Calculated properties

Formula, Space group, System, Method, Remark, Result, observed
tetragonal indium vanadate (InVO4), I4_1/a, -, HSE06, without LO-TO splitting, top zone-centre optical mode 864 cm-1, InVO4 (Cmcm): highest zone-centre phonon = 918 cm⁻¹ (Raman)
Zr2Sn2PtS10, P-3m1, -, rVV10, -, computed Eg 0.6 eV, -
ZrAuAl, F-43m, +1% biaxial strain in the (001) plane, HSE06, -, computed Eg 0.8 eV, -
tetragonal In2GeTe, I-42d, -1.6% biaxial strain in the (001) plane, HSE06, -, computed direct band gap 0.451 eV, -
Sn2TaNbO7, Cm, +3% uniaxial strain along [001], HSE06, -, computed Eg 2.7 eV, -
Zr4Fe2Pt2Bi3Sb, C2, -, HSE06, -, volume 21 Å³/atom, -
trigonal Ti3S2Te4, P3m1, at 6 GPa, rVV10, "doubtful: the average over energy may be far from the value at the Fermi level itself, and can even change the other way", N(E) within ~0.2 eV of EF 0.479 states/eV per atom, -
Ga4PNSb2, Pmm2, -, SevenNet-0 (machine-learned potential), doubtful: it relaxed to a cell whose proportions differ from the given one's by over 8%, Debye characteristic temperature from elastic data 169.6 K, -
SrAu2P, I-4m2, -, HSE06, doubtful: it includes the strain energy of another functional's geometry, E_form -0.7 eV per atom, -
monoclinic AlB3P3As, Pm, -, PBEsol, -, E_form -0.1 eV per atom, -
GeSi6C, P3m1, -, LDA, -, N(E) within ~0.2 eV of EF 0.096 states/eV per atom, -
triclinic In2AlGa3N6, P1, -, MACE-MPA-0 (machine-learned potential), -, E_form -0.5 eV per atom, -
trigonal Ga2AlN3, P3m1, at 20 GPa, B1WC, -, computed direct band gap 4.157 eV, "Ga2AlN3 (alloy, P63mc): band gap = 4.09 eV (film, photoluminescence peak)"
Y3SeS2, P-3m1, -, PBEsol, -, K0 97 GPa, -
tetragonal GaAl5P6, P-4m2, -, r2SCAN, doubtful: the differences between the cells may be largely numerical noise or rounding, lowest zone-centre optic mode frequency (negative when imaginary) 89.46 cm-1, -
2H-ScCuO2, P6_3/mmc, -2% uniaxial strain along [1-100], PBEsol, -, energy relative to the unstrained structure 2.841 meV/atom; uniaxial normal stress (compression negative) -3.626 GPa, -
rhombohedral ScInS2, R3m, -, HSE06, -, unit-cell edge length a 3.733 Å; lattice parameter c 22.62 Å; density ρ 4.085 g/cm3; mean nearest-neighbor separation 2.722 Å; shortest S–neighbor distance in the first coordination shell 2.584 Å; longest center-to-vertex distance in the S coordination polyhedron 2.597 Å, -
LuCuSnS3, P21/m, -, HSEsol, -, computed direct band gap 2.342 eV, -
ScPt2Zn3, P6/mmm, -, vdW-DF-C09, -, volume 16 Å³/atom, -
CaYPd4Mg2, P-6m2, -, PBEsol, -, lowest zone-centre optic mode frequency (negative when imaginary) 65.17 cm-1; basal-plane resistivity due to electron-phonon scattering at 300 K 10.22 μΩ·cm; phonon-induced electrical resistivity in the c direction at 300 K 15.63 μΩ·cm; λe-ph 0.196; electronic mean free path at T = 300 K 13.08 nm, -
α-quartz SiO2, P3221, +1.5% uniaxial strain along [0001], r2SCAN, -, energy relative to the unstrained structure 0.904 meV/atom; uniaxial normal stress (compression negative) 1.526 GPa, -
orthorhombic Sc6LiCd2Ga3, Immm, -, r2SCAN, -, avg. distance from Li to its 8 NNs 2.940 Å, -
Cu2ZnCdV2O8, C2/m, "+4.5% biaxial strain in the (001) plane, other dimensions held", DD-RSH-CAM, -, computed direct band gap 3.492 eV, -
trigonal ScGaAlN3, P3m1, -1% uniaxial strain along [1-100], PBEsol, without LO-TO splitting, top zone-centre optical mode 706 cm-1, -